{"compound": "Sr3InPO3", "space_group": "P63/mmc", "method": "HSE06", "calculated band gap [eV]": 0.83}
{"compound": "lead dioxide", "space_group": "Pnnm, #58", "experimental value": "PbO2 (P42/mnm): volume 13.88 Å³/atom (diffraction)", "method": "MS1", "cell volume per atom [Å³/atom]": 14.5}
{"compound": "La2N", "space_group": "P-3m1, #164", "method": "r2SCAN+rVV10", "cell volume per atom [Å³/atom]": 26.0}
{"compound": "SrPd2SiAs", "space_group": "I4mm, #107", "method": "r2SCAN+rVV10", "electronic density of states near the Fermi level (within about 0.2 eV) [states/eV per atom]": 0.432}
{"compound": "CdAl5", "space_group": "P-1", "method": "r2SCAN", "remark": "doubtful: the cells may differ in a second way, such as a distortion that only some of them made, so their differences needn't come from the stated change", "electronic density of states near the Fermi level (within about 0.2 eV) [states/eV per atom]": 0.316}
{"compound": "silica", "space_group": "P6_322, #182", "system": "[11-20]–[1-100] shear strain: +3.38%", "experimental value": "unstrained SiO2 (amorphous, fused silica): band gap 9.0 eV (298 K)", "method": "HSE06", "calculated band gap [eV]": 7.27}
{"compound": "AgScSe2", "space_group": "I-42d, #122", "system": "fixed AgInSe2 cell", "method": "r2SCANh", "calculated band gap [eV]": 2.55}
{"compound": "BaLiSi", "space_group": "P63/mmc", "method": "HSE06", "remark": "without LO-TO splitting", "maximum zone-center phonon frequency (no LO-TO splitting) [cm⁻¹]": 317}
{"compound": "Pt2NiAl3", "space_group": "R3m, #160", "system": "ε_biax = -0.5% in the (11-20) plane", "method": "SevenNet-l3i5 (machine-learned potential)", "remark": "without LO-TO splitting", "maximum zone-center phonon frequency (no LO-TO splitting) [cm⁻¹]": 297}
{"compound": "MgCdSnS3", "space_group": "P3m1, #156", "method": "r2SCAN", "cell volume per atom [Å³/atom]": 20.9}
{"compound": "CaInGeH", "space_group": "P3m1", "method": "HSE06", "me* [m0]": 0.28}
{"compound": "Rb3LaBr6", "space_group": "R-3, #148", "method": "LDA", "calculated band gap [eV]": 4.38}
{"compound": "CaAgIn", "space_group": "I4/mmm", "method": "rMS-RPBEl", "cell volume per atom [Å³/atom]": 26.9}
{"compound": "BVO4", "space_group": "I4_1/amd, #141", "method": "r2SCAN", "remark": "without LO-TO splitting", "maximum zone-center phonon frequency (no LO-TO splitting) [cm⁻¹]": 1013}
{"compound": "BaBe2As2", "space_group": "I4/mmm", "method": "PBEsol", "Hill shear modulus [GPa]": 41.47, "VRH Young's modulus [GPa]": 102.3, "stiffness matrix element C11 [GPa]": 142.6, "stiffness matrix element C12 [GPa]": 17.45, "stiffness matrix element C13 [GPa]": 38.42, "stiffness matrix element C33 [GPa]": 104.3}
{"compound": "YZn2Ga2", "space_group": "I4/mmm, #139", "method": "PBEsol", "remark": "without LO-TO splitting", "maximum zone-center phonon frequency (no LO-TO splitting) [cm⁻¹]": 265}